{"compound": "GaAl2NP2", "space_group": "Imm2", "system": "pressure: 4.5 GPa", "method": "DFT (PBEsol)", "remark": "without LO-TO splitting", "top optical phonon [cm⁻¹]": 723}
{"compound": "HfZrS2Se2", "space_group": "Cm", "method": "optB88-vdW", "remark": "without LO-TO splitting", "top optical phonon [cm⁻¹]": 305}
{"compound": "Pb5S4Te", "space_group": "R-3m", "system": "(11-20) plane strained biaxially by +1%", "method": "PET-OMat-S (machine-learned potential)", "remark": "without LO-TO splitting", "top optical phonon [cm⁻¹]": 221}
{"compound": "AgHg2AlTe4", "space_group": "I-42m", "method": "hybrid DFT (HSE06)", "remark": "without LO-TO splitting", "top optical phonon [cm⁻¹]": 300}
{"compound": "RhNiCu", "space_group": "P4mm", "method": "SevenNet-0 (machine-learned potential)", "remark": "without LO-TO splitting", "top optical phonon [cm⁻¹]": 261}
{"compound": "WMo3", "space_group": "Immm", "system": "on the lattice of TiMo3", "method": "PET-MAD-S 1.6 (machine-learned potential)", "remark": "without LO-TO splitting", "top optical phonon [cm⁻¹]": 226}
{"compound": "Cd2HgSe3", "space_group": "Cc", "system": "(001) plane strained biaxially by +1.5%", "method": "MACE-MPA-0 (machine-learned potential)", "remark": "without LO-TO splitting", "top optical phonon [cm⁻¹]": 160}
{"compound": "MgAg4P2", "space_group": "P42/mnm", "method": "DFT (PBEsol)", "remark": "without LO-TO splitting", "top optical phonon [cm⁻¹]": 358}
{"compound": "Ga4N3Sb", "space_group": "Pm", "method": "PET-OMat-S (machine-learned potential)", "remark": "without LO-TO splitting", "top optical phonon [cm⁻¹]": 677}
{"compound": "Ta2NiSi2", "space_group": "Immm", "method": "DFT (r2SCAN)", "remark": "without LO-TO splitting", "top optical phonon [cm⁻¹]": 503}
{"compound": "MgCuZn2Se4", "space_group": "I-42m", "system": "with the lattice vectors of MgAgZn2Se4", "method": "DFT (PBEsol)", "remark": "without LO-TO splitting", "top optical phonon [cm⁻¹]": 244}
{"compound": "CsRbTlInO4", "space_group": "P2/m", "method": "r²SCAN+D3(BJ)", "remark": "without LO-TO splitting", "top optical phonon [cm⁻¹]": 478}
{"compound": "ZrPb2S5Se", "space_group": "P3m1", "method": "PET-OMat-S+D3(BJ) (machine-learned potential)", "remark": "without LO-TO splitting", "top optical phonon [cm⁻¹]": 305}
{"compound": "Cs2TaSCl5", "space_group": "I4mm", "method": "DFT (PBEsol)", "remark": "without LO-TO splitting", "top optical phonon [cm⁻¹]": 461}
{"compound": "InGa2NAs2", "space_group": "Cm", "method": "DFT (PBEsol)", "remark": "without LO-TO splitting", "top optical phonon [cm⁻¹]": 553}
{"compound": "BaRh2Sn", "space_group": "R-3m", "method": "DFT (PBEsol)", "remark": "without LO-TO splitting", "top optical phonon [cm⁻¹]": 217}
{"compound": "MgHg5S2Te4", "space_group": "P3m1", "method": "DFT (r2SCAN)", "remark": "without LO-TO splitting", "top optical phonon [cm⁻¹]": 271}
{"compound": "Y2AuZn", "space_group": "Pm", "method": "DFT (PBEsol)", "remark": "without LO-TO splitting", "top optical phonon [cm⁻¹]": 180}
{"compound": "Cs2MnCl4Br2", "space_group": "I4/mmm", "method": "BLYP", "remark": "without LO-TO splitting", "top optical phonon [cm⁻¹]": 312}
{"compound": "YTiB4", "space_group": "Immm", "method": "SevenNet-0 (machine-learned potential)", "remark": "without LO-TO splitting", "top optical phonon [cm⁻¹]": 716}
{"compound": "Ga3As2Sb", "space_group": "P31m", "method": "DFT (r2SCAN)", "remark": "without LO-TO splitting", "top optical phonon [cm⁻¹]": 268}
{"compound": "B2Al2P3As", "space_group": "P3m1", "method": "DFT (PBEsol)", "remark": "without LO-TO splitting", "top optical phonon [cm⁻¹]": 698}
{"compound": "AgCuPS4", "space_group": "I-4", "method": "hybrid DFT (HSE06)", "remark": "without LO-TO splitting", "top optical phonon [cm⁻¹]": 556}
{"compound": "inverse spinel iron(II,III) oxide", "system": "+3% strain applied along the [001] axis", "method": "DFT (PBEsol)", "remark": "doubtful; without LO-TO splitting", "top optical phonon [cm⁻¹]": 621, "measured": "unstrained Fe3O4 (cubic spinel (above Verwey transition), Fd-3m): highest zone-centre phonon = 670 cm⁻¹ (single crystal, 150 K, polarized Raman scattering)"}